* OsO2 in P4_2/mnm, #136: AM05 lattice constant a 4.460 Å, lattice constant c 3.175 Å; vs expt.: a = 4.51, c = 3.19 Å (tetragonal)
* SrAuSi3 in I4mm, #107: optB86b-vdW lattice constant a 4.444 Å, lattice constant c 9.848 Å; vs expt.: a = 4.409, c = 9.947 Å